Calculated properties

* Hf2CN4 in P-3m1, no. 164: HSE06+BSE lowest direct exciton binding energy 0.347 eV, refractive index n at 589 nm with electron-hole interaction 2.549
* TlSbF4 in C2, no. 5, +2% (001) biaxial strain, out-of-plane dimension fixed: HSE06+BSE lowest direct exciton binding energy 1.340 eV, lowest bright exciton energy 4.129 eV, refractive index n at 589 nm with electron-hole interaction 1.847
* NaLuRuH6 in F-43m: HSE06+BSE (remark: doubtful) lowest direct exciton binding energy 0.536 eV, refractive index n at 589 nm with electron-hole interaction 2.469
* Na4BrF3 in Pm-3m, no. 221: HSE06+BSE lowest direct exciton binding energy 1.414 eV, lowest bright exciton energy 5.439 eV, refractive index n at 589 nm with electron-hole interaction 1.572
* SiGeO4 in P1, no. 1, at 2 GPa: HSE06+BSE lowest direct exciton binding energy 1.145 eV, lowest bright exciton energy 5.527 eV, refractive index n at 589 nm with electron-hole interaction 1.709
* alpha-quartz SiO2: HSE06+BSE lowest direct exciton binding energy 1.227 eV, refractive index n at 589 nm with electron-hole interaction 1.638; vs experiment: exciton binding energy 0.6 eV (α-quartz, single crystal, approximate, absorption edge minus first exciton peak), refractive index 1.5 (quartz, at 2000 nm)
* aluminum niobium oxide (AlNbO4) in P2/c, no. 13, (100)-plane biaxial strain: -1%: G0W0+BSE lowest direct exciton binding energy 0.666 eV, lowest bright exciton energy 4.568 eV, refractive index n at 589 nm with electron-hole interaction 2.272
* tantalum oxide (Ta2O5) in C2/m, no. 12: HSE06+BSE lowest direct exciton binding energy 0.750 eV, lowest bright exciton energy 4.147 eV, refractive index n at 589 nm with electron-hole interaction 2.071; vs experiment: Ta2O5 (phase not stated): refractive index 2.28 (at 400 nm)
* CF4 phase II, at 1 GPa: HSE06+BSE lowest direct exciton binding energy 3.380 eV, lowest bright exciton energy 9.775 eV, refractive index n at 589 nm with electron-hole interaction 1.365
* MgSO4 in I-4, no. 82: HSE06+BSE lowest direct exciton binding energy 2.021 eV, refractive index n at 589 nm with electron-hole interaction 1.495; vs experiment: MgSO4 (phase not stated): refractive index 1.56 (293 K)
* lanthanum niobium oxide (LaNbO4) in I41/amd, no. 141: HSE06+BSE (remark: doubtful) lowest direct exciton binding energy 0.859 eV, lowest bright exciton energy 5.011 eV, refractive index n at 589 nm with electron-hole interaction 2.050; vs experiment: LaNbO4 (fergusonite, C2/c): refractive index 2.187 (single crystal, greatest principal value)
* KAsF4 in C2: HSE06+BSE lowest direct exciton binding energy 2.236 eV, lowest bright exciton energy 4.115 eV, refractive index n at 589 nm with electron-hole interaction 1.620
* KAgC2N2 in C2/m, no. 12: HSE06+BSE lowest direct exciton binding energy 1.782 eV, lowest bright exciton energy 3.020 eV, refractive index n at 589 nm with electron-hole interaction 1.800; vs experiment: KAgC2N2 (P-31c): refractive index 1.63 (at 589 nm, along c, 298 K)
* thallium mercury indium chloride (TlHgInCl6) in P312, no. 149: HSE06+BSE lowest direct exciton binding energy 1.139 eV, lowest bright exciton energy 3.285 eV, refractive index n at 589 nm with electron-hole interaction 2.074
* karrooite (MgTi2O5) in Cmcm, no. 63: HSE06+BSE lowest direct exciton binding energy 0.602 eV, refractive index n at 589 nm with electron-hole interaction 2.314; vs experiment: refractive index 2.11 (at 589 nm, least principal value)
* lanthanum tantalum oxide (LaTaO4) in Cmc21, no. 36: G0W0+BSE (remark: doubtful) lowest direct exciton binding energy 0.412 eV, refractive index n at 589 nm with electron-hole interaction 2.228
* wolframite-type MgMoO4 in P2/c: HSE06+BSE lowest direct exciton binding energy 0.731 eV, lowest bright exciton energy 3.309 eV, refractive index n at 589 nm with electron-hole interaction 2.367; vs experiment: MgMoO4 (C2/m): refractive index 1.83 (powder, at 589 nm, middle principal value, grain immersion in white light)
* ilmenite LiNbO3: HSE06+BSE lowest direct exciton binding energy 1.016 eV, lowest bright exciton energy 4.612 eV, refractive index n at 589 nm with electron-hole interaction 2.199; vs experiment: LiNbO3 (trigonal, R3c): refractive index 2.286 (at 633 nm)
* kutnahorite (CaMnC2O6): G0W0+BSE lowest direct exciton binding energy 1.449 eV, lowest bright exciton energy 5.944 eV, refractive index n at 589 nm with electron-hole interaction 1.644; vs experiment: refractive index 1.727 (kutnohorite, at 589 nm, in the basal plane)
* yttrium niobium vanadium oxide (Y2NbVO8) in I-4, no. 82: HSE06+BSE lowest direct exciton binding energy 1.023 eV, lowest bright exciton energy 3.658 eV, refractive index n at 589 nm with electron-hole interaction 2.246
* cesium yttrium mercury fluoride (CsYHgF6) in P312, no. 149, under uniaxial strain of +2% in the [0001] direction, other dimensions fixed: HSE06+BSE lowest direct exciton binding energy 2.314 eV, lowest bright exciton energy 3.783 eV, refractive index n at 589 nm with electron-hole interaction 1.539
* K2CaGeO4 in I-4, no. 82: HSE06+BSE lowest direct exciton binding energy 1.006 eV, refractive index n at 589 nm with electron-hole interaction 1.766
* CaH4O2Br2 in C2/m, no. 12: HSE06+BSE lowest direct exciton binding energy 1.078 eV, lowest bright exciton energy 5.029 eV, refractive index n at 589 nm with electron-hole interaction 1.715
* BSbO4 in F-43m, no. 216: HSE06+BSE lowest direct exciton binding energy 1.607 eV, lowest bright exciton energy 3.472 eV, refractive index n at 589 nm with electron-hole interaction 1.714
* silver tin gallium fluoride (AgSnGaF6) in P312, no. 149, at 15 GPa: HSE06+BSE lowest direct exciton binding energy 0.837 eV, lowest bright exciton energy 2.788 eV, refractive index n at 589 nm with electron-hole interaction 2.075
* TaAsO5 in P4/nmm, no. 129: HSE06+BSE lowest direct exciton binding energy 1.251 eV, lowest bright exciton energy 5.122 eV, refractive index n at 589 nm with electron-hole interaction 2.033
* magnesium tantalum oxide (MgTa2O6) in C2/m, no. 12: HSE06+BSE lowest direct exciton binding energy 1.243 eV, lowest bright exciton energy 4.970 eV, refractive index n at 589 nm with electron-hole interaction 2.081; vs experiment: MgTa2O6 (P42/mnm): refractive index 2.18 (along c, direct focusing in a polarizing microscope)
* strontium calcium fluoride (SrCa2F6) in P-31m, no. 162, (0001)-plane biaxial strain: -0.8%: HSE06+BSE lowest direct exciton binding energy 1.601 eV, lowest bright exciton energy 7.291 eV, refractive index n at 589 nm with electron-hole interaction 1.488
* fluorite ThO2, uniaxial [111] strain of -2.25%: HSE06+BSE (remark: doubtful) lowest direct exciton binding energy 0.507 eV, refractive index n at 589 nm with electron-hole interaction 2.186; vs experiment: unstrained ThO2 (Fm-3m): refractive index 2.2 (visible spectrum)
* CsRbLi2I4 in Imm2, +2% biaxial strain in the (100) plane: HSE06+BSE lowest direct exciton binding energy 0.584 eV, refractive index n at 589 nm with electron-hole interaction 1.961
* strontium lanthanum tantalum oxide (Sr2LaTaO6) in C2/m, no. 12: HSE06+BSE (remark: doubtful) lowest direct exciton binding energy 0.729 eV, lowest bright exciton energy 4.851 eV, refractive index n at 589 nm with electron-hole interaction 2.135
* cesium lithium aluminum chloride (Cs2LiAlCl6) in Fm-3m, no. 225, (111)-plane biaxial strain: +2.25%: HSE06+BSE lowest direct exciton binding energy 0.893 eV, refractive index n at 589 nm with electron-hole interaction 1.855